Compound	Symmetry	Theory	Remark	Result	measured
Ni2B	I4/mcm	PBE0	-	cell volume per atom 8.5 Å³ per atom	volume = 8.82 Å³/atom (diffraction)
CdSiP2	I-42d	LDA	the highest polar mode's	zone-center transverse-optic mode frequency ω_TO 482 cm^-1	-
cubic Heusler Ni2MnGa	-	optB88-vdW	-	cell volume per atom 12.2 Å³ per atom	-
tetragonal tricadmium diarsenide (Cd3As2)	I41/acd	PET-MAD (a learned potential that was trained on r²SCAN), at its own relaxed structure and not DFT's	-	E_form -0.18 eV per atom	formation enthalpy = -41.84 kJ/mol (tetragonal, 298 K)
Ruddlesden-Popper Ba3Zr2S7	P42/mnm	HSE	-	calculated direct band gap 1.70 eV	band gap = 1.28 eV (single crystal, 295 K, photoluminescence peak)
Ni4B3	Pnma	RPBE	-	lattice constant a 12.052 angstrom; cell parameter along the b axis 3.017 angstrom; c-axis length 6.631 angstrom	a = 11.954, b = 2.982, c = 6.568 Å (diffraction, on the paper's own axes)
tetragonal CoGa3	P42/mnm	GGA-PBE	-	cell volume per atom 15.9 Å³ per atom	volume = 15.60 Å³/atom (diffraction)
distorted rutile molybdenum(IV) oxide	-	SCAN	-	E_form -2.12 eV per atom	formation enthalpy = -588 kJ/mol, or -2.03 eV/atom (298 K)
L12 LuPd3	-	rev-vdW-DF2	-	E_form -0.90 eV per atom	-
orthorhombic neodymium scandium oxide (NdScO3)	Pnma	r²SCAN+rVV10	-	C33 296 GPa; C44 91.4 GPa; C66 108 GPa	-
α-anhydrous beryllium sulfate	-	r²SCAN	-	cell volume per atom 11.6 Å³ per atom	volume = 11.59 Å³/atom (diffraction)
fluorite CdF2	Fm-3m	r²SCAN-L	-	cell volume per atom 13.2 Å³ per atom	volume = 13.03 Å³/atom (diffraction)